Simulation summary

| Compound | Symmetry | Theory | Volume [Å^3/atom] | lab value |
|---|---|---|---|---|
| TiAs2 | P6422 | DFT (PBEsol) | 16.0 | - |
| Mg2Zn3Te5 | Imm2 | PBEsol+U | 29.7 | - |
| Ruddlesden-Popper barium orthostannate | - | DFT (PBEsol) | 16.2 | volume 16.17 Å³/atom (diffraction) |
| Al3CoIr2 | P-3m1 | rSCAN | 12.8 | - |
| Sr2MgZnN | P4/mmm | DFT (PBEsol) | 23.3 | - |
| WC-type molybdenum mononitride | P-6m2 | r2SCAN meta-GGA | 10.1 | MoN (P63mc): volume 10.01 Å³/atom (diffraction) |
| strontium orthoplumbate | P21/m | MS-B86bl | 19.7 | Sr2PbO4 (Pbam): volume 15.47 Å³/atom (diffraction) |
| Bi4Te3O4 | Amm2 | HSE06 hybrid DFT | 22.0 | - |
| BiCuMgK3O6 | C2 | PET-OMat-S (machine-learned potential) | 14.3 | - |
| Sb2S2Te | C2/m | r²SCAN+D3(BJ) | 26.9 | - |
| strontium monogermanide | P21/m | DFT-LDA | 27.1 | SrGe (Cmcm): volume 28.46 Å³/atom (diffraction) |
| Cu2As | P4/nmm | DFT-LDA | 13.5 | volume 14.21 Å³/atom (diffraction) |